[r2SCAN meta-GGA] GeSiO4 in P3_121 (remark: without LO-TO splitting): highest optical phonon frequency at Γ = 1113 cm-1
[r2SCAN meta-GGA] InMgF5 in C2/c (remark: without LO-TO splitting): highest optical phonon frequency at Γ = 595 cm-1
[r2SCAN meta-GGA] RhSrTeO6 in P312 (remark: without LO-TO splitting): highest optical phonon frequency at Γ = 672 cm-1
[r²SCAN+rVV10] BiAsS3 in Pnma (remark: without LO-TO splitting): highest optical phonon frequency at Γ = 366 cm-1
[HSE06 hybrid DFT] W2Ti3O12 in Pbcn (remark: without LO-TO splitting): highest optical phonon frequency at Γ = 1067 cm-1
[r2SCAN meta-GGA] CoNiNd2O6 in P2_1/c (remark: without LO-TO splitting): highest optical phonon frequency at Γ = 574 cm-1
[r2SCAN meta-GGA] G-La2Si2O7 in P21/c (remark: without LO-TO splitting): highest optical phonon frequency at Γ = 1090 cm-1
[r2SCAN meta-GGA] α-PbO2-type MgF2 (remark: without LO-TO splitting): highest optical phonon frequency at Γ = 525 cm-1; vs observed: MgF2 (P42/mnm): highest zone-centre phonon 515 cm⁻¹ (polarized Raman scattering at room temperature)
[r2SCAN meta-GGA] γ-Y2Si2O7 in P2_1/c (remark: without LO-TO splitting): highest optical phonon frequency at Γ = 1126 cm-1
[r2SCAN meta-GGA] monoclinic Li2SnO3 in C2/c (remark: without LO-TO splitting): highest optical phonon frequency at Γ = 645 cm-1
[HSE06 hybrid DFT] double perovskite MgLa2GeO6 (remark: without LO-TO splitting): highest optical phonon frequency at Γ = 732 cm-1
[r²SCAN+rVV10] stibioclaudetite (SbAsO3) (remark: without LO-TO splitting): highest optical phonon frequency at Γ = 807 cm-1
[r2SCAN meta-GGA] FeNd3O6 in Cmc2_1 (remark: without LO-TO splitting): highest optical phonon frequency at Γ = 643 cm-1
[r2SCAN meta-GGA] CaLaGa3O7 in P21 (remark: without LO-TO splitting): highest optical phonon frequency at Γ = 786 cm-1
[r2SCAN meta-GGA] YCrO3 in Pnma (remark: without LO-TO splitting): highest optical phonon frequency at Γ = 702 cm-1
[r2SCAN meta-GGA] Nb3GaO9 in Pmc2_1 (remark: without LO-TO splitting): highest optical phonon frequency at Γ = 991 cm-1
[r2SCAN meta-GGA] Ruddlesden-Popper SrLa2Al2O7 in I4/mmm (remark: without LO-TO splitting): highest optical phonon frequency at Γ = 759 cm-1
[r2SCAN meta-GGA] ThSiO4 in P21/c (remark: without LO-TO splitting): highest optical phonon frequency at Γ = 989 cm-1
[r2SCAN meta-GGA] SrZrTeO6 in P312 (remark: without LO-TO splitting): highest optical phonon frequency at Γ = 688 cm-1
[HSE06 hybrid DFT] WSc6O12 in R-3 (remark: without LO-TO splitting): highest optical phonon frequency at Γ = 859 cm-1
[r²SCAN+D4] BN in Fmm2 (remark: without LO-TO splitting): highest optical phonon frequency at Γ = 1375 cm-1; vs observed: BN (hexagonal, AA' stacking, P63/mmc): highest zone-centre phonon 1367 cm⁻¹ (infrared spectroscopy)
[HSE06 hybrid DFT] V2SrO6 in Pnma (remark: without LO-TO splitting): highest optical phonon frequency at Γ = 1107 cm-1
[r2SCAN meta-GGA] double perovskite ReBa2LiO6 in Fm-3m (remark: without LO-TO splitting): highest optical phonon frequency at Γ = 810 cm-1
[r²SCAN+D4] alpha-Bi2Te3 (remark: without LO-TO splitting): highest optical phonon frequency at Γ = 146 cm-1; vs observed: highest zone-centre phonon 134 cm⁻¹ (tetradymite, Raman spectroscopy)
[r2SCAN meta-GGA] ZnCa2Si2O7 in P-42_1m (remark: without LO-TO splitting): highest optical phonon frequency at Γ = 1025 cm-1
[r²SCAN+U] VYO3 in Pnma (remark: without LO-TO splitting): highest optical phonon frequency at Γ = 663 cm-1
[HSE06 hybrid DFT] V2AgTlO6 in C2/c (remark: without LO-TO splitting): highest optical phonon frequency at Γ = 990 cm-1
[r2SCAN meta-GGA] SnMgO3 in R3c (remark: without LO-TO splitting): highest optical phonon frequency at Γ = 699 cm-1
[HSE06 hybrid DFT] TbSeO3F in P2_1/m (remark: without LO-TO splitting): highest optical phonon frequency at Γ = 893 cm-1
[r2SCAN meta-GGA] barite-type CrBaO4 (remark: without LO-TO splitting): highest optical phonon frequency at Γ = 1005 cm-1
[r2SCAN meta-GGA] YVO4 in I41/amd (remark: without LO-TO splitting): highest optical phonon frequency at Γ = 914 cm-1; vs observed: highest zone-centre phonon 891.1 cm⁻¹ (Raman)
[r2SCAN meta-GGA] V2CaO6 in C2/m (remark: without LO-TO splitting): highest optical phonon frequency at Γ = 1001 cm-1; vs observed: highest zone-centre phonon 958 cm⁻¹ (powder, Raman spectroscopy)